Crystal, Space group, Case, Functional, Result, measured
Ca4TiN4, P-1, -, r²SCAN, lattice constant a 5.972 Å; lattice constant b 6.008 Å; lattice constant c 8.957 Å; density 3.111 g/cm³; mean distance to the nearest neighbour 2.150 Å, "a = 5.976, b = 6.013, c = 8.988 Å (crystal structure determination, on the paper's own axes)"
Ti2BN, Cmcm, -, r²SCAN, lattice constant a 3.138 Å; lattice constant b 17.10 Å; lattice constant c 3.008 Å; density 4.959 g/cm³; mean distance to the nearest neighbour 1.954 Å; shortest distance from Ti to its first shell of neighbours 2.002 Å, -
MgAl2O4, Cmcm, +0.5% uniaxial strain along [001], r²SCAN, lattice constant a 2.773 Å; lattice constant b 9.158 Å; lattice constant c 9.419 Å; density 3.950 g/cm³; mean distance to the nearest neighbour 1.901 Å; shortest distance from Mg to its first shell of neighbours 2.017 Å, "MgAl2O4 (Cmcm): a = 2.79, b = 9.213, c = 9.397 Å (single crystal, single-crystal X-ray diffraction, on the paper's own axes); unstrained MgAl2O4 (Fd-3m): density 3.6 g/cm³"
titanium mononitride (TiN), -, -, r²SCAN, lattice constant a 4.233 Å; density 5.420 g/cm³; mean distance to the nearest neighbour 2.116 Å; shortest distance from Ti to another atom 2.116 Å, "a = 4.24 Å (rock salt, 300 K), density 5.44 g/cm³ (NaCl type)"
ordered In0.5Sc0.5BN2, I-42m, -, r²SCAN, lattice constant a 4.079 Å; lattice constant c 9.345 Å; density 5.070 g/cm³; mean distance to the nearest neighbour 1.770 Å, -
Si4GeSn3, R3m, +2% biaxial strain in the (0001) plane, r²SCAN, lattice constant a 4.227 Å; lattice constant c 40.89 Å; density 4.261 g/cm³; mean distance to the nearest neighbour 2.515 Å; shortest distance from Sn to its first shell of neighbours 2.580 Å; longest distance from Sn to its first shell of neighbours 2.727 Å, -
ordered Ga0.25Al0.75As, Pmm2, -, r²SCAN, lattice constant a 4.016 Å; lattice constant b 8.032 Å; lattice constant c 5.668 Å; density 4.090 g/cm³; mean distance to the nearest neighbour 2.457 Å; mean distance from As to its 4 nearest neighbours 2.458 Å, -
Ta4AlW5, P4/mmm, -1% biaxial strain in the (001) plane, r²SCAN, lattice constant a 3.245 Å; lattice constant c 15.54 Å; density 16.95 g/cm³; mean distance to the nearest neighbour 2.758 Å; shortest distance from W to its first shell of neighbours 2.671 Å; longest distance from W to its first shell of neighbours 3.245 Å, -
litharge (lead monoxide), -, +1.5% biaxial strain in the (110) plane, r2SCAN+rVV10, lattice constant a 4.003 Å; lattice constant c 5.086 Å; density 9.097 g/cm³; mean distance to the nearest neighbour 2.322 Å; shortest distance from O to its first shell of neighbours 2.322 Å; longest distance from O to its first shell of neighbours 2.322 Å, "unstrained PbO (litharge (tetragonal), P4/nmm): density 9.35 g/cm³; unstrained PbO (α, tetragonal, P4/nmm): a = 3.97, c = 5.02 Å"
SrMgAg2In2, P-3m1, -, r²SCAN, lattice constant a 4.757 Å; lattice constant c 7.615 Å; density 6.200 g/cm³; mean distance to the nearest neighbour 2.936 Å; shortest distance from Ag to its first shell of neighbours 2.762 Å; longest distance from Ag to its first shell of neighbours 3.048 Å, -
Al2Te5, Cmc21, -, HSE06+D3, lattice constant a 4.143 Å; lattice constant b 16.06 Å; lattice constant c 13.96 Å; density 4.950 g/cm³; mean distance to the nearest neighbour 2.655 Å; shortest distance from Te to its first shell of neighbours 2.563 Å, -
V5Pd, Cmmm, -0.75% uniaxial strain along [001], r²SCAN, lattice constant a 4.386 Å; lattice constant b 12.31 Å; lattice constant c 2.978 Å; density 7.462 g/cm³; mean distance to the nearest neighbour 2.495 Å; shortest distance from V to its first shell of neighbours 2.455 Å, -
SrYZn2Ga2, P-3m1, -, GGA-PBEsol, lattice constant a 4.436 Å; lattice constant c 7.628 Å; density 5.705 g/cm³; mean distance to the nearest neighbour 2.774 Å, -
Sc2GaP, Cmcm, +0.5% biaxial strain in the (001) plane, r²SCAN, lattice constant a 3.877 Å; lattice constant b 21.14 Å; lattice constant c 3.823 Å; density 4.041 g/cm³; mean distance to the nearest neighbour 2.560 Å; shortest distance from Ga to its first shell of neighbours 2.517 Å, -
Ir2CuAl4, R-3m, -, r²SCAN, lattice constant a 4.212 Å; lattice constant c 19.96 Å; density 9.027 g/cm³; mean distance to the nearest neighbour 2.503 Å, -
Sr2TaNbO7, Cm, -4.5% biaxial strain in the (001) plane, r²SCAN, lattice constant a 6.587 Å; lattice constant b 9.848 Å; lattice constant c 5.978 Å; density 4.896 g/cm³; mean distance to the nearest neighbour 1.958 Å; shortest distance from Sr to its first shell of neighbours 2.379 Å, -
Sr2BeP2, Cmc21, -, r²SCAN, lattice constant a 3.989 Å; lattice constant b 17.04 Å; lattice constant c 7.296 Å; density 3.297 g/cm³; mean distance to the nearest neighbour 2.521 Å, -
WRu5, P-62m, -, r²SCAN, lattice constant a 4.730 Å; lattice constant c 4.296 Å; density 13.75 g/cm³; mean distance to the nearest neighbour 2.661 Å, -
BaSbAs, Amm2, at 3 GPa, r²SCAN, lattice constant a 4.406 Å; lattice constant b 19.22 Å; lattice constant c 4.342 Å; density 6.035 g/cm³; mean distance to the nearest neighbour 2.929 Å; shortest distance from Sb to its first shell of neighbours 2.913 Å, -
Co3Cu, I4/mmm, -, r²SCAN, lattice constant a 3.535 Å; lattice constant c 7.063 Å; density 9.045 g/cm³; mean distance to the nearest neighbour 2.498 Å, -
InGaPAs, Pmm2, -2.4% uniaxial strain along [001], r²SCAN, lattice constant a 4.097 Å; lattice constant b 4.123 Å; lattice constant c 5.677 Å; density 5.029 g/cm³; mean distance to the nearest neighbour 2.452 Å; shortest distance from Ga to its first shell of neighbours 2.405 Å, -
Mg2SiO4, Cmc21, -1.2% biaxial strain in the (001) plane, r²SCAN, lattice constant a 2.731 Å; lattice constant b 9.264 Å; lattice constant c 9.429 Å; density 3.917 g/cm³; mean distance to the nearest neighbour 1.841 Å; shortest distance from Mg to its first shell of neighbours 1.988 Å, unstrained Mg2SiO4 (Pnma): density 3.222 g/cm³ (300 K)
Sc2GaN3, I4/mmm, -1% biaxial strain in the (001) plane, HSE, lattice constant a 3.102 Å; lattice constant c 13.24 Å; density 5.257 g/cm³; mean distance to the nearest neighbour 2.158 Å; shortest distance from Ga to its first shell of neighbours 2.163 Å; longest distance from Ga to its first shell of neighbours 2.193 Å, -
Sr2CdO3, P-3m1, -, r²SCAN, lattice constant a 3.574 Å; lattice constant c 8.516 Å; density 5.917 g/cm³; mean distance to the nearest neighbour 2.485 Å, -